{"compound": "rhombohedral Nb2AuC", "space_group": "R-3m, rhombohedral", "method": "LDA", "lowest q = 0 optical phonon frequency ν_opt (minus sign if imaginary) [cm^-1]": 79.59}
{"compound": "Si-III", "measured": "volume = 18.26 Å³/atom (diffraction)", "method": "Stillinger-Weber (force field)", "atomic volume [Å^3/atom]": 17.9}
{"compound": "orthorhombic SiGeC2", "space_group": "Ama2, orthorhombic", "method": "optPBE-vdW", "electronic density of states near the Fermi level (within about 0.4 eV) [states/eV per atom]": 0.278}
{"compound": "tetragonal RhPt5", "space_group": "P4/mmm, tetragonal", "method": "vdW-DF3-opt2", "atomic volume [Å^3/atom]": 15.1}
{"compound": "Hf2PdAg", "space_group": "P4/mmm", "system": "on the lattice of Lu2PdAg", "method": "GGA-PBEsol", "lowest q = 0 optical phonon frequency ν_opt (minus sign if imaginary) [cm^-1]": 39.07}
{"compound": "orthorhombic FrLiHgTeSe", "space_group": "C2221, orthorhombic", "method": "vdW-DF-cx", "remark": "doubtful: it includes the strain energy of another functional's geometry", "E_form [eV atom⁻¹]": -0.82}
{"compound": "orthorhombic SrAlGaPo4", "space_group": "I222, orthorhombic", "method": "GGA-PBEsol", "G_H [GPa]": 15.35, "VRH-averaged elastic modulus E [GPa]": 38.60, "VRH Poisson's ratio": 0.257, "speed of sound (longitudinal, polycrystalline) [km s⁻¹]": 2.576, "v_t (polycrystal) [km s⁻¹]": 1.472, "Debye temperature from elastic constants [K]": 150.1}
{"compound": "monoclinic LaYTa2O8", "space_group": "P2, monoclinic", "system": "-2.4% (001) biaxial strain", "method": "HSE", "calculated minimum vertical band gap [eV]": 5.898}
{"compound": "trigonal Pt5Se6Te4", "space_group": "P3m1, trigonal", "system": "P = 1.5 GPa", "method": "optB86b-vdW", "electronic density of states near the Fermi level (within about 0.4 eV) [states/eV per atom]": 0.338}
{"compound": "CsNaHgTe2", "space_group": "I-4m2", "method": "vdW-DF-C09", "directional harmonic mean hole mass ⟨1/m_h*⟩⁻¹ [m₀]": 0.173, "G_H [GPa]": 12.19, "VRH-averaged elastic modulus E [GPa]": 30.68, "elastic modulus C11 [GPa]": 40.33, "elastic modulus C12 [GPa]": 10.86}
{"compound": "tetragonal In2SbTe", "space_group": "P4/mmm, tetragonal", "method": "TM", "electronic density of states near the Fermi level (within about 0.2 eV) [states/eV per atom]": 0.316, "Fermi velocity averaged over the Fermi surface [10⁵ m/s]": 10.04, "polarization-averaged intraband plasma energy [eV]": 5.925, "Drude plasma frequency for light polarized in the basal plane [eV]": 5.938, "free-carrier plasma energy in the c direction [eV]": 5.899, "orientationally averaged ρλ figure of merit [10⁻¹⁶ Ω m²]": 16.02}
{"compound": "tetragonal KCsO", "space_group": "P4/nmm, tetragonal", "method": "r²SCAN", "lowest q = 0 optical phonon frequency ν_opt (minus sign if imaginary) [cm^-1]": -48.60}